According to RPBE against the same structure relaxed again, B2 ZnAu (space group Pm-3m) (compare: structure) has a ΔE (RPBE) relative to the lower-lying structure in the trial report of 7 meV/atom.

According to r2SCAN+rVV10, against HSE06's band edges, N on O's site in CO2 (space group P42/mnm) (remark: relaxed again to a volume 9% smaller than its try's) has a deepest defect level measured from the nearest band edge of 3.81 eV, an acceptor ionisation energy (E_A − E_V) of 4.62 eV, a classical capture barrier height in the configuration coordinate diagram of 11.00 eV and an acceptor PL peak energy of 4.22 eV.

According to r2SCAN meta-GGA, TaTlS3 (space group Pnma) has a ρ_calc of 6.74 g/cm³, an energy relative to competing phases of -27 meV/atom and an E_coh of 4.72 eV per atom.

At the HSE06 hybrid DFT level, BiNaSe2 (space group R-3m) shows a calculated direct gap E_g^dir of 1.83 eV.

According to r2SCAN+DMFT at 600 K with a fixed double counting, paramagnetic, CsCl-type ZnMn (double counting: fixed, kelvin: 600) has a DMFT spectral gap in the paramagnetic state of 0.0 eV.

According to r2SCAN meta-GGA, W2UNa2O10 (space group P-1) has an average volume per atom of 13.6 Å³ per atom. In experiments on W2UNa2O10 (P-1), the volume is 13.53 Å³/atom (diffraction).

According to HSE06 hybrid DFT, Mg26HgSe27 (space group Fm-3m) has a calculated E_g^SOC of 2.13 eV, a ρ_calc of 4.43 g/cm³ and an energy relative to competing phases of 31 meV/atom.

According to HSE06 hybrid DFT, Ni2Te3O8 (space group C2/c) has a calculated direct gap E_g^dir of 4.40 eV.

At the the Bethe-Salpeter equation (on r2SCAN's bands, from HSE06's gap) level, Al4CO4 (space group Cmc21) (gap: HSE06) shows an energy of the lowest optically active exciton (with E_g from HSE06) of 4.71 eV.

At the evGW0 from r2SCAN level, ZrHf3O8 (space group P1) shows an evGW0 direct band gap of 6.73 eV.

According to G0W0 with spin-orbit coupling, CuPt-ordered AlGaAs2 has a calculated bandgap energy of 1.89 eV.

At the r2SCAN meta-GGA level, the Cu2V(001) surface (space group I4/mmm) shows a γ_surf of 1.79 J m⁻².

At the r2SCAN meta-GGA level, Ti4N5 (space group I4/m) (remark: −1.32 eV on another face) shows an adsorption energy E_ads of Cl at the r2SCAN level of -0.99 eV.

At the r2SCAN meta-GGA level, Ag24OS7F8 (space group R3) shows a magnetic moment per atom of 0.00 μB per atom.

At the r2SCAN meta-GGA level, the Hf2Te3(2-1-16) surface (space group R-3) shows an electron work function of 3.90 eV.

At the r2SCAN meta-GGA level, NdAu2Al2 (space group P4/nmm) shows an average volume per atom of 20.2 Å³ per atom.

At the r2SCAN meta-GGA level, the Mg12Nd(112) surface (space group I4/mmm) shows a γ_surf of 0.84 J m⁻².

At the r2SCAN+rVV10 level, GaHg2AgTe4 (space group I-42m) shows a ρ_calc of 6.96 g/cm³, an energy relative to competing phases of 2 meV/atom and an E_coh of 2.42 eV per atom.

At the r2SCAN meta-GGA level, the CuLaTeS(11-1) surface (space group P2_1/c) shows an IP of 4.73 eV.

At the r2SCAN, at 300 K with vibrations level, Zr3Si (space group P4_2/n) shows an equilibrium volume at room temperature (r2SCAN + phonons) of 20.83 Å³ per atom.

At the r2SCAN meta-GGA level, the GaNb4C2(131) surface (space group Cmcm) shows a γ_surf of 2.40 J m⁻².

At the r2SCAN meta-GGA level, the Ti2ZrO6(010) surface (space group P1) (remark: with the H2O split) shows an adsorption energy of H2O at a cation site of -1.88 eV.

At the r2SCAN+rVV10 level, MoHfSi (space group Pnma) shows a magnetic moment per atom of 0.00 μB per atom.

According to r2SCAN meta-GGA, Ga4Rh5Ta (space group P4/mmm) has an average volume per atom of 13.9 Å³ per atom.